Computed values

Compound; Case; Method; Cell volume per atom [Å³/atom]; experiment
ZnO (zinc oxide); ε_biax = -0.8% in the (0001) plane; DFT-PBE; 12.1; unstrained ZnO (P63mc): volume 11.90 Å³/atom (293 K, diffraction)